crystal & symmetry & system & theory & remark & result & measured \\
\hline
R-Nb₂O₅ & C2/m, No. 12 & - & GLLB-SC & - & calculated Eg^dir 5.311 eV & Nb2O5 (orthorhombic, Pbam): band gap = 3.5 eV \\
S₃SeSn₂ & P3m1, No. 156 & antimony substituting for tin (site 4 of 4), site fraction 1/12 & LDA & doubtful & total spin magnetic moment of the cell 0.000 μ_B; largest local spin magnetic moment μ_spin 0.000 μ_B & - \\
Ti & Fm3̄m, No. 225 & (110) facet, 10.0 Å thin film & WC & - & DOS near EF (about ±0.2 eV) 1.647 states/eV per atom & - \\
MoSeTe & R3m, No. 160 & two-dimensional structure, 1L & r2SCAN+D3(BJ) & - & effective mass of electrons 0.58 m_e & - \\
AlS₂Tl & P6₃/mmc, No. 194 & manganese substituting for aluminum, site fraction 1/8 & r2SCAN & - & energy of substitution 1.00 eV & - \\
CuGeInO₆Sn & R3, No. 146 & - & r2SCAN & - & density 6.708 g/cc; average nearest-neighbor distance ⟨dNN⟩ 1.968 Å; lattice constant a 5.224 Å; lattice parameter c 14.64 Å; average distance between Sn and its 6 nearest neighbours 2.074 Å; average distance between Ge and its 6 nearest neighbours 1.932 Å & - \\
wurtzite CdO & P6₃mc, No. 186 & (101̄0) facet, 12.4 Å thin film & LDA & - & ionization potential (IP) 5.90 eV & - \\
alpha-GeSe & Pnma, No. 62 & - & rev-vdW-DF2 & - & effective mass of electrons 0.24 m_e & - \\
S₂W & P6₃/mmc, No. 194 & two-dimensional structure, 1L & HSE06@PBE & - & calculated bandgap 2.47 eV & S2W (2H monolayer, P63/mmc): optical gap = 2.02 eV (monolayer, film, 80 K, photoluminescence) \\
Si₇Sn₉ & Cmm2, No. 35 & boron substituting for silicon (site 4 of 4), 14.3% B doping & PBEsol+D3(BJ) & - & DOS near EF (about ±0.4 eV) 0.154 states/eV per atom & - \\
half-Heusler BiNiY & - & (110) facet, 13.5 Å thin film & r2SCAN & - & electron affinity χ 3.47 eV & - \\
MoN & P6₃/mmc, No. 194 & - & PET-OMat-S (machine-learned potential) & - & cell volume per atom 10.1 Å3/atom & MoN (P63mc): volume = 10.01 Å³/atom (diffraction) \\
CoGeNiSi & Pmc2₁, No. 26 & (010) facet, 17.5 Å thin film & PBEsol & - & WF 4.39 eV & - \\
Hf₂N₆Nb₃W & P3m1, No. 156 & - & r2SCAN & - & formation energy per atom -1.24 eV per atom & - \\
rock-salt PbSe & Fm3̄m, No. 225 & (001) facet, 15.4 Å thin film & SCAN & - & electron affinity χ 3.71 eV & PbSe (Fm-3m): electron affinity = 4.2 eV \\
GeSb₄SnTe₈ & P2/m, No. 10 & - & r2SCAN & doubtful: the k-mesh, or the interpolation on it, may be too coarse & lattice constant a 7.458 Å; lattice parameter b 4.387 Å & - \\
BiTe₃Y & R3m, No. 160 & iodine substituting for tellurium (next to 3 Bi and 3 Y), biaxial ε∥ = +0.8% on (0001), 4.76% I & PBE+D3(BJ) & - & lattice constant a 4.358 Å; lattice parameter c 30.55 Å; average bond length at the dopant site (6 nearest neighbors) 3.369 Å; atomic volume change ΔΩ/Ω0 0.066 % & - \\
Ge₂SiSn & P3m1, No. 156 & - & r2SCAN & - & calculated electronic gap between occupied and empty levels 0.135 eV & - \\
Rh & - & (111) film, about 11 Å thick, with Ni for the outermost Rh & RPBE & - & DOS near EF (about ±0.2 eV) 1.846 states/eV per atom; spin polarisation in the vicinity of the Fermi level -23.93 %; largest local spin magnetic moment μ_spin 0.776 μ_B & - \\
AlBi₂Ga & P3m1, No. 156 & neutral antisite bismuth on the gallium sublattice, supercell size: 36 atoms & r2SCAN & - & DOS near EF (about ±0.4 eV) 0.101 states/eV per atom & - \\
chalcopyrite AlCuS₂ & - & - & PBE & - & lattice constant a 5.330 Å; lattice parameter c 10.55 Å; density 3.428 g/cc; average nearest-neighbor distance ⟨dNN⟩ 2.290 Å; average distance between Al and its 4 nearest neighbours 2.280 Å & a = 5.323 Å, density = 3.47 g/cm³ (chalcopyrite) \\
CdCl₂ & R3̄m, No. 166 & two-dimensional structure, 2-layer-thick film & r2SCAN+D3(BJ) & - & ionization potential (IP) 8.35 eV & - \\
KNO₃ phase IV & - & (010) facet, 5.3 Å thin film & PBE+D3(BJ) & - & ionization potential (IP) 5.94 eV & - \\
beta-Cl₂Mg & P3̄m1, No. 164 & silver substituting for magnesium, site fraction 1/9 & PBE+D3(BJ) & - & lattice constant a 3.629 Å; lattice parameter c 5.781 Å; average bond length at the dopant site (6 nearest neighbors) 2.600 Å; atomic volume change ΔΩ/Ω0 -0.024 % & - \\